First-principles data

Task: estimate the optB88-vdW result for cubic V3P [Pm-3n, cubic].
Answer: volume 12 Å³ per atom

Q: What does r²SCAN give for B3N2As [I-4m2] (-2.4% uniaxial strain along [001])?
A: The volume is 8 Å³ per atom.

Task: estimate the PBEsol+D3(BJ) result for CsPSSe2 [Immm] (+1.6% uniaxial strain along [100]) (remark: doubtful: it relaxed to a cell whose proportions differ from the given one's by over 8%).
Answer: volume 28 Å³ per atom

Task: estimate the PBEsol result for monoclinic CuNbO3 [C2/m, monoclinic] (biaxially strained by +3% in the (100) plane).
Answer: volume 14 Å³ per atom
Experiment gives unstrained CuNbO3 (C2/m) a volume of 13.54 Å³/atom (diffraction).

Q: What does PBEsol give for B19 VPt [Pmma]?
A: The volume is 14 Å³ per atom.
Experiment gives VPt (P4/mmm) a volume of 14.08 Å³/atom (diffraction).

Task: estimate the MS-PBEl result for hexagonal HfTe [P63mc, hexagonal].
Answer: volume 27 Å³ per atom

Task: estimate the Tersoff (force field) result for Ge3Si [P-4m2] (+3% uniaxial strain along [001]).
Answer: volume 22 Å³ per atom

Q: What does HISS give for orthorhombic BaO2 [Immm, orthorhombic]?
A: The volume is 18 Å³ per atom.
In experiments on BaO2 (I4/mmm), the volume is 16.52 Å³/atom (diffraction).

Task: estimate the r2SCAN+SOC result for orthorhombic TaAu [Cmme, orthorhombic].
Answer: volume 18 Å³ per atom

Q: What does CHGNet 0.3.0 (machine-learned potential) give for tetragonal Mn3Ge [I4/mmm] (remark: not the ground state)?
A: The volume is 12 Å³ per atom.

Task: estimate the HSE12s result for hexagonal ZrRhPt [P63/mmc, hexagonal].
Answer: volume 16 Å³ per atom

Task: estimate the GFN1-xTB (tight binding) result for monoclinic Pb5SnTe6 [C2/m, monoclinic] (biaxially strained by +1.5% in the (100) plane).
Answer: volume 29 Å³ per atom